LiScNiSn (space group F-43m, #216) | hybrid DFT (HSE06) | computed direct band gap: 1.13 eV | computed band gap with SOC: 0.61 eV
ThSi2N4 (space group Pnma, #62) | hybrid DFT (HSE06) | computed direct band gap: 1.62 eV
Ca2Ag2InV3O12 (space group Cc, #9) | hybrid DFT (HSE06) | computed direct band gap: 3.76 eV
K4OS (space group Pnna, #52) | hybrid DFT (HSE06) | computed direct band gap: 2.36 eV | density: 1.90 g/cc | energy above the convex hull of competing phases: 32 meV per atom
Cs4Na3CaSbTe3 (space group C2/m) | HSE06+D3 | computed direct band gap: 2.32 eV | computed band gap with SOC: 2.19 eV | density: 4.17 g/cc | energy above the convex hull of competing phases: 15 meV per atom
Sr2Am2O5 (space group Cmcm, #63) | hybrid DFT (HSE06) | computed direct band gap: 2.62 eV
ordered spinel Li2NiMn3O8 | hybrid DFT (HSE06) | computed direct band gap: 3.54 eV
Sn4TeSe7 (space group R3m, #160) | hybrid DFT (HSE06) | computed direct band gap: 0.55 eV | computed band gap with SOC: 0.38 eV
CaAg2SiSe4 (space group I222, #23) | hybrid DFT (HSE06) | computed direct band gap: 1.31 eV
Li4SrAl2N4 (space group P21/c) | DFT (r2SCAN) | computed direct band gap: 2.78 eV
TlSc3O6 (space group Ia-3, #206) | DFT (r2SCAN) | computed direct band gap: 2.15 eV
W3Te2Se4 (space group Cmcm) | hybrid DFT (HSE06) | computed direct band gap: 1.72 eV | computed band gap with SOC: 1.26 eV
HgCd3Ta4O14 (space group C2/m, #12) | hybrid DFT (HSE06) | computed direct band gap: 3.32 eV | density: 8.74 g/cc | energy above the convex hull of competing phases: 39 meV per atom
Na3LiW4Mo2Se8 (space group P-1, #2) | r2SCANh | computed direct band gap: 1.84 eV | computed band gap with SOC: 1.71 eV | density: 7.47 g/cc | energy above the convex hull of competing phases: 47 meV per atom
LaB3N4 (space group P-62c, #190) | hybrid DFT (HSE06) | computed direct band gap: 2.67 eV
Ba2CuHfPO3 (space group P4/nmm, #129) | hybrid DFT (HSE06) | computed direct band gap: 0.37 eV | computed band gap with SOC: 0.33 eV
Ge2SiO6 (space group Ibam, #72) | hybrid DFT (HSE06) | computed direct band gap: 5.94 eV
Ac2Si2S7 (space group P21/c) | hybrid DFT (HSE06) | computed direct band gap: 3.52 eV | computed band gap with SOC: 3.50 eV
LiBaAl3N4 (space group P-1) | hybrid DFT (HSE06) | computed direct band gap: 3.78 eV | computed band gap with SOC: 3.69 eV | density: 4.33 g/cc | energy above the convex hull of competing phases: 21 meV per atom
TiB3O6 (space group P63/m, #176) | hybrid DFT (HSE06) | computed direct band gap: 2.98 eV
Ba3CoTa2O9 (space group P-3m1) | hybrid DFT (HSE06) | computed direct band gap: 3.98 eV | computed band gap with SOC: 3.53 eV
GdLu7Mo12O48 (space group P1, #1) | hybrid DFT (HSE06) | computed direct band gap: 5.52 eV
Ba2P2Se6 (space group P21/c, #14) | hybrid DFT (HSE06) | computed direct band gap: 3.21 eV
PtP2 (space group Pnnm) | DFT (r2SCAN) | computed direct band gap: 1.35 eV
K4CaI6 (space group R-3c, #167) | DFT (r2SCAN) | computed direct band gap: 4.47 eV
Al3PS3 (space group Pmn21, #31) | hybrid DFT (HSE06) | computed direct band gap: 2.63 eV
MgTa2O6 (space group C2/m, #12) | hybrid DFT (HSE06) | computed direct band gap: 6.19 eV | computed band gap with SOC: 6.15 eV | density: 7.18 g/cc | energy above the convex hull of competing phases: 81 meV per atom; vs lab value: MgTa2O6 (P42/mnm): optical gap = 4.28 eV (at an unstated temperature, from the absorption edge in transmission, on a single crystal), band gap = 4.28 eV (absorption edge in optical transmission)
Cs2AgScI6 (space group I4/m, #87) | DFT (r2SCAN) | computed direct band gap: 2.47 eV
SrBi2B4O10 (space group P-1) | hybrid DFT (HSE06) | computed direct band gap: 4.97 eV
PbLa6O4(PO4)4 (space group P-1, #2) | hybrid DFT (HSE06) | computed direct band gap: 5.81 eV | density: 5.61 g/cc | energy above the convex hull of competing phases: 33 meV per atom
Ba3IrO6 (space group C2/m, #12) | hybrid DFT (HSE06) | computed direct band gap: 2.05 eV
Ho2Hf2O7 (space group Fd-3m) | hybrid DFT (HSE06) (remark: 4f levels left out) | computed direct band gap: 4.55 eV